Computed values

BiCr(SeO3)3 (P212121, no. 19) was studied in r2SCAN+U, where its V/N equals 14.9 Å3/atom.
Ag2MoO4 (Cm, no. 8) was studied in DFT-r2SCAN, where its V/N equals 14.2 Å3/atom. In experiments on Ag2MoO4 (Fd-3m), the volume is 14.45 Å³/atom (298 K, diffraction).
Zr6ZnBi (Pm-3, no. 200) was studied in DFT-r2SCAN, where its V/N equals 22.0 Å3/atom.
Tl2CS3 (C2/c, no. 15) was studied in r2SCAN+rVV10, where its V/N equals 23.7 Å3/atom.
Within DFT-r2SCAN, YSc2HfP4 (P2/m, no. 10) is found to have a V/N of 19.4 Å3/atom.
Within DFT-r2SCAN, ScZr2Ni3Al3 (Amm2, no. 38) is found to have a V/N of 15.8 Å3/atom.
CaZnGa3 (I-4m2) was studied in DFT-r2SCAN, where its V/N equals 19.1 Å3/atom.
K2AuH (Cmcm, no. 63) was studied in r2SCAN+rVV10, where its V/N equals 28.0 Å3/atom.